PET-OMat-S (machine-learned potential) predicts that orthorhombic In3Rh4Sc [Pmmm] has a shear modulus (Hill average) of 55.63 GPa, a Young's modulus (Hill average) of 147.9 GPa, a Poisson's ratio (Hill average) of 0.330, a longitudinal speed of sound in a polycrystal of 4.712 km/s, a transverse speed of sound in a polycrystal of 2.375 km/s and an elastic Debye temperature of 309.2 K.
r2SCAN0 gives Ba3Ga3Si2SbO14 [P321] a theoretical smallest direct gap of 6.554 eV and a median energy of the optical transitions of 13.79 eV.
r²SCAN predicts that hexagonal BiAlBa6Sb [P-6] has an energy of formation of -0.73 eV per atom.
r²SCAN predicts that trigonal GaB5P6 [P3m1] (-1.5% biaxial strain in the (10-10) plane) has a volume of 12.6 Å³ per atom.
r²SCAN gives monoclinic ZnMg3Ge8O20 [Pm] a density of 5.346 g/cm³, a mean distance to the nearest neighbour of 1.872 Å, a lattice constant a of 7.362 Å, a lattice constant b of 5.616 Å, a lattice constant c of 7.809 Å and a β of the conventional cell of 90.11 °.
SevenNet-0 (machine-learned potential) predicts that monoclinic Zr2HfBa3As6 [C2/m] has a bulk modulus of 57 GPa.
PBEsol predicts that orthorhombic TiMgO3 [Cmcm] has a volume of 9.6 Å³ per atom. As measured, TiMgO3 (R-3) has a volume of 10.25 Å³/atom (diffraction).
GW (G₀W₀@r2SCAN) gives orthorhombic Ga4BPAs4 [Imm2] (+1% biaxial strain in the (100) plane) a theoretical smallest direct gap of 0.881 eV.
PET-OMat-S+D3(BJ) (machine-learned potential) predicts that rhombohedral Zn4Cd2MgTe7 [R3m] has an elastic constant C44 of 14.09 GPa, a Poisson's ratio (Hill average) of 0.331, a longitudinal speed of sound in a polycrystal of 3.445 km/s, a transverse speed of sound in a polycrystal of 1.731 km/s and an elastic Debye temperature of 184.7 K.
LAK gives cubic FeLaO3 a net moment of 0.97 μB per atom. Experimentally, FeLaO3 (orthorhombic perovskite, Pnma) has a saturation moment per atom of 0.0088 μB (single crystal, in a saturating field, weak ferromagnetic moment of canted antiferromagnet).
PET-OMat-S (machine-learned potential) gives hexagonal NiTiSc [P-62m] a shear modulus (Hill average) of 29.04 GPa, a Young's modulus (Hill average) of 79.66 GPa, an elastic constant C11 of 135.7 GPa, an elastic constant C12 of 111.2 GPa, an elastic constant C13 of 72.03 GPa and an elastic constant C33 of 149.4 GPa.
HSE06+D3 predicts that monoclinic C6H10F6N2Si [P2/c] (at 8 GPa) has a lattice constant a of 5.159 Å, a lattice constant b of 10.48 Å, a lattice constant c of 8.638 Å, a density of 2.222 g/cm³, a mean distance to the nearest neighbour of 1.252 Å and a shortest distance from C to its first shell of neighbours of 1.074 Å.
TPSSh predicts that AgCN [R3m] (+0.5% biaxial strain in the (11-20) plane) has a theoretical band gap of 4.28 eV.
r²SCAN predicts that monoclinic WNbGe2Si2 [C2/m] (+0.8% biaxial strain in the (001) plane) has a lattice constant a of 8.836 Å, a lattice constant b of 3.326 Å, a lattice constant c of 6.585 Å, a density of 8.850 g/cm³, a mean distance to the nearest neighbour of 2.677 Å and a shortest distance from Nb to its first shell of neighbours of 2.728 Å.
PBEsol predicts that tetragonal WCo5Si4 [P4/mmm] (remark: without LO-TO splitting) has a top optical phonon of 397 cm⁻¹.
MACE-MPA-0 (machine-learned potential) predicts that NiPtSi4 [P21212] has a volume of 15.2 Å³ per atom.
HSE06 gives orthorhombic AlAsO4 [C222_1] (-3% biaxial strain in the (001) plane) a volume of 15.2 Å³ per atom. In the lab, unstrained AlAsO4 (P3121) shows a volume of 13.63 Å³/atom (293 K, diffraction).
MACE-MPA-0 (machine-learned potential) predicts that Ru2NiGe2 [I4mm] has an energy of formation of -0.15 eV per atom.
rev-vdW-DF2 gives tetragonal Pt5Lu2Si2 [P4/mmm] an energy of formation of -1.06 eV per atom.
PBEsol predicts that orthorhombic Nb2PbO6 [Pmma] (on the lattice of BaNb2O6) has a median energy of the optical transitions of 5.195 eV.
MACE-MPA-0 (machine-learned potential) gives tetragonal GaNiPtIr [P4/nmm] a bulk modulus of 221 GPa.
rev-vdW-DF2 predicts that BaSrTi2O6 [P4mm] (+1.6% biaxial strain in the (001) plane, other dimensions held) has a theoretical band gap of 1.83 eV. Measurements on Ba0.5Sr0.5TiO3 (alloy, Pm-3m) find an optical gap of 3.05 eV (film, spin-coated at 5500 rpm on Si, annealed at 850 C, Tauc plot from reflectance).
HSE06 gives monoclinic NbLu2LiO6 [P2_1/c] a theoretical band gap of 5.16 eV.
PET-OMat-S+D3(BJ) (machine-learned potential) predicts that rhombohedral C3H12AlN [R3m] (+3.6% biaxial strain in the (11-20) plane, other dimensions held) has an energy relative to the unstrained cell of 1.280 meV/atom and a mean in-plane stress, positive in tension of 0.486 GPa.
r2SCAN-L gives BaIrF6 [R-3m] a net moment of 0.12 μB per atom.
r²SCAN gives monoclinic ZnNa2SiS4 [Pc] (on the lattice of Ag2ZnSiS4) a mean electron mass of 0.35 electron masses.
PET-OMAD-S (machine-learned potential) gives monoclinic Sn3Zn4SiAs8 [C2] a volume of 24.1 Å³ per atom.
PET-OMat-S (machine-learned potential) gives hexagonal In3Fe2Ce [P6/mmm] a shear modulus (Hill average) of 36.59 GPa, a Young's modulus (Hill average) of 93.73 GPa, an elastic constant C11 of 107.5 GPa, an elastic constant C12 of 44.60 GPa, an elastic constant C13 of 52.80 GPa and an elastic constant C33 of 131.0 GPa.
PBEsol predicts that Sb4N6O [Pnnm] has a volume of 21.4 Å³ per atom.
vdW-DF-cx gives orthorhombic In3Cr2Hf3 [Immm] (no spin) a theoretical band gap of 0.00 eV.
HSE06 predicts that trigonal AlCuF6 [P-3] (-2.4% biaxial strain in the (0001) plane, other dimensions held) (remark: doubtful) has a largest spin moment on one atom of 1.233 μB.
PBEsol predicts that MgLa2CoC [P4/mmm] has a lowest optical phonon at the zone centre (negative if imaginary) of 14.72 cm⁻¹.